[DFT-HSE06] wurtzite InP (space group No. 186): theoretical minimum direct energy gap = 1.078 eV [lab value: InP (P63mc): band gap 1.42 eV (nanostructure, 300 K, photoluminescence)]
[DFT-PBEsol] ILaS4Sc2 (space group No. 123), uniaxial strain ∥ [100]: -2%: theoretical minimum direct energy gap = 0.679 eV
[HSEsol] C2SbTa, atomically thin sheet: theoretical minimum direct energy gap = 2.666 eV
[HSE06@PBE] SnGeN2 (space group Ima2), +1.5% biaxial strain in the (001) plane, other dimensions held: theoretical minimum direct energy gap = 2.131 eV
[GFN1-xTB (tight binding)] CGe (space group No. 166): theoretical minimum direct energy gap = 1.330 eV
[DFT-HSE06] LuScAl2O6 (space group Imm2): theoretical minimum direct energy gap = 5.635 eV
[DFT (LDA)] Pb3S2Te (space group No. 139) (remark: doubtful: the gap is so narrow that the bands may be crossed or inverted): theoretical minimum direct energy gap = 0.111 eV
[DFT-PBE] zinc-blende AlP, at the lattice parameters of GaP: theoretical minimum direct energy gap = 3.076 eV [lab value: unstrained AlP (F-43m): smallest direct gap 3.55 eV (300 K)]